CdCl2 in R-3m, nanosheet, 1 monolayer | DFT (r2SCAN) | calculated minimum direct energy gap: 4.663 eV; vs observed: bulk CdCl2 (R-3m): band gap = 6.4 eV (single crystal, near-normal-incidence reflectance)
alpha-cristobalite SiO2 in P41212, neutral O vacancy, 24-atom cell | DFT (PBE) (remark: doubtful) | maximum host-atom displacement Δr_max: 0.923 Å